First-principles data

PdPt₂SeS₅, two-dimensional (2D) nanosheet
functional: DFT-PBEsol
calculated band gap: 1.40 eV

(112̄0)-oriented trigonal Hg₂SeTe surface [P3m1, trigonal], 6.6 Å thick
functional: DFT (LDA)
calculated band gap: 1.04 eV

rhombohedral NaLiTaNbO₆ [R3, rhombohedral]
functional: DFT-HSE06
calculated band gap: 4.64 eV

monoclinic hafnium zirconate [P2₁, monoclinic]
functional: HSE06@PBE
calculated band gap: 5.65 eV

AgBi2S3Br [P21/m], (010) surface, 6.0 Å film
functional: HSE06@PBE
calculated band gap: 1.74 eV

(110)-oriented tetragonal yttrium vanadate surface [I4₁/amd, tetragonal], 5.0 Å thick
functional: DFT-HSE06
calculated band gap: 4.70 eV
observed: bulk YVO4 (I41/amd): band gap 3.7 eV (phosphor host, Eu activated)

(100)-oriented tetragonal LiLaTiO₄ surface [P4/nmm, tetragonal], 3.8 Å thick
functional: DFT-PBE
calculated band gap: 3.49 eV

monoclinic Bi₄S₄BrCl₃ [Pm, monoclinic]
functional: PBE+D3
calculated band gap: 1.82 eV

tetragonal AgPdMn₂As₂ [P4̄m2, tetragonal]
functional: DFT-PBEsol
remark: not the ground state
calculated band gap: 0.00 eV

(100)-oriented orthorhombic TaWSi₄ surface [Cmmm, orthorhombic], 4.6 Å thick
functional: vdW-DF-C09
calculated band gap: 0.00 eV

trigonal Si₃GeO₈ [P3m1, trigonal]
functional: SCAN
calculated band gap: 5.23 eV

trigonal PbCdSSe [P3m1, trigonal]
functional: HSE06@PBE
calculated band gap: 1.03 eV

(110)-oriented indium monophosphide surface, 12.4 Å thick
functional: PBE0@PBE
calculated band gap: 2.45 eV
observed: bulk InP (sphalerite, F-43m): band gap 1.35 eV (at Γ)

(110)-oriented tetragonal YScN₂ surface [P4/mmm, tetragonal], 14.2 Å thick
functional: DFT-HSE06
calculated band gap: 1.06 eV

(010)-oriented monoclinic Pt₂SeTe₃ surface [Cm, monoclinic], 6.0 Å thick
functional: DFT-r2SCAN
calculated band gap: 0.00 eV

(112̄0)-oriented hexagonal tantalum monophosphide surface [P6̄m2, hexagonal], 16.4 Å thick
functional: SCAN
calculated band gap: 0.00 eV
observed: bulk TaP (I41md): band gap 0 eV (metallic, no gap)